Computed values

Task: estimate the rVV10 result for HfMoSe2Te2 (P3m1).
Answer: average DOS within approximately ±0.2 eV of the Fermi level 0.381 states/eV per atom

Q: What does GLLB-SC give for InGa5N6 (R3)?
A: The electron effective mass m* is 0.15 mₑ.

Task: estimate the r2SCAN+D3(BJ) result for In₂GaAlN₄ (Pm) (+2% [001] uniaxial strain).
Answer: strain energy 3.283 meV/atom and applied uniaxial stress (σ > 0 for tension) 4.263 GPa

Q: What does LDA give for Sn3GeS2Se6 (P-3m1) (+1.6% biaxial strain in the (0001) plane)?
A: The volume per atom is 23.1 Å^3/atom.

Task: estimate the PBEsol result for Fe4SbAs (P4mm) (-3.6% biaxial strain in the (110) plane) (remark: doubtful).
Answer: strain energy 29.52 meV/atom

Task: estimate the LDA result for Ge9Si (R3m).
Answer: calculated smallest direct gap 0.204 eV

Q: What does PBE give for K2NaMnF6 (I4/mmm) (+1.2% biaxial strain in the (001) plane)?
A: The strain perpendicular to the (001) plane is -0.655 %.

Task: estimate the PBE+D3(BJ) result for BaCdOSe (Pm).
Answer: calculated smallest direct gap 0.382 eV

Task: estimate the PBEsol result for Si₂CGe (Cm) (-1.2% [100] uniaxial strain).
Answer: average DOS within approximately ±0.4 eV of the Fermi level 0.154 states/eV per atom, strain energy 1.383 meV/atom and applied uniaxial stress (σ > 0 for tension) -2.477 GPa

Q: What does GFN1-xTB (tight binding) give for WNb₂ReS₈ (Pmm2) ((001) in-plane biaxial strain of -3%) (remark: doubtful: it relaxed to a cell whose proportions differ from the given one's by over 8%)?
A: The average DOS within approximately ±0.4 eV of the Fermi level is 0.422 states/eV per atom, the strain energy is 13.84 meV/atom and the average of the two in-plane principal stresses (tension taken as positive) is -5.173 GPa.

Q: What does PBEsol give for an isolated sheet of InTe (indium monotelluride) (cell parameters taken from InSe)?
A: The average nearest-neighbor distance is 2.764 angstrom, the separation of the outermost nuclei along the surface normal is 5.848 angstrom and the average nearest-neighbor distance at the 3-coordinate Te site is 2.779 angstrom.

Task: estimate the r2SCAN+D3(BJ) result for Au₅HCl₄ (I4/mmm) (cell parameters taken from Au₅HBr₄) (remark: without LO-TO splitting).
Answer: highest Γ-point phonon frequency 198 cm⁻¹

Experiment gives unstrained HfS2 (CdI2-type layered hexagonal, P-3m1) a band gap of 2.01 eV (single crystal, 300 K, optical absorption).
Q: What does GLLB-SC give for HfS₂ (hafnium disulphide) (Fd3̄m) ((111) in-plane biaxial strain of -2%)?
A: The calculated Eg is 1.41 eV.

Task: estimate the PBEsol result for CsTlF₃ (Fm3̄m).
Answer: calculated Eg 1.91 eV

Task: estimate the PBE result for Sr₂HfRuO₆ (C2/m) (ε_biax = +1% in the (100) plane, all other strains zero).
Answer: average DOS within approximately ±0.2 eV of the Fermi level 0.268 states/eV per atom, near-EF spin polarization -98.80 % and maximum spin magnetic moment on a single atom 1.456 Bohr magnetons

Task: estimate the PBE result for Ga₂Al₃As₅ (I4̄m2) ((001) in-plane biaxial strain of -0.8%).
Answer: strain perpendicular to the (001) plane 0.721 %

Task: estimate the LDA result for Cd₅HgSe₃Te₃ (Cm) (+1% [100] uniaxial strain).
Answer: strain energy 0.349 meV/atom and applied uniaxial stress (σ > 0 for tension) 0.401 GPa

Task: estimate the PBE result for Cs₂SrGeI₆ (P4/mmm) (pressure: 1.5 GPa).
Answer: cell length a 6.105 angstrom, c 12.15 angstrom, density 4.354 g/cc, average nearest-neighbor distance 3.236 angstrom and average nearest-neighbor distance at the 6-coordinate Sr site 3.095 angstrom

Q: What does PBE give for ZnSnO₃ (zinc metastannate) (R3c) (ε_biax = -3.6% in the (0001) plane, all other strains zero)?
A: The average nearest-neighbor distance is 1.984 angstrom, the shortest O–neighbor distance in the first coordination shell is 1.974 angstrom and the longest O–X distance (X = first-shell neighbor) is 2.263 angstrom.

Task: estimate the PBEsol result for InGaSb₂ (Cm).
Answer: cell length a 7.716 angstrom, b lattice parameter 4.453 angstrom, c 7.358 angstrom, density 5.624 g/cc and average nearest-neighbor distance 2.699 angstrom

Q: What does PBE give for TiVGe₂ (Pmmm) (pressure: 1.5 GPa)?
A: The volume per atom is 15.2 Å^3/atom.

Measurements on unstrained SnS (alpha) find a bulk modulus of 36.6 GPa.
Q: What does r²SCAN give for NaCl-type tin(II) sulfide (cell parameters taken from SnSe)?
A: The bulk elastic modulus is 37 GPa.

Task: estimate the MACE-MPA-0 (machine-learned potential) result for Al₈As₇Sb (Pm) (+2.4% [010] uniaxial strain).
Answer: volume per atom 24.3 Å^3/atom

Task: estimate the PBE+D3(BJ) result for WS3 (P-421m) (at 1 GPa).
Answer: volume per atom 27.7 Å^3/atom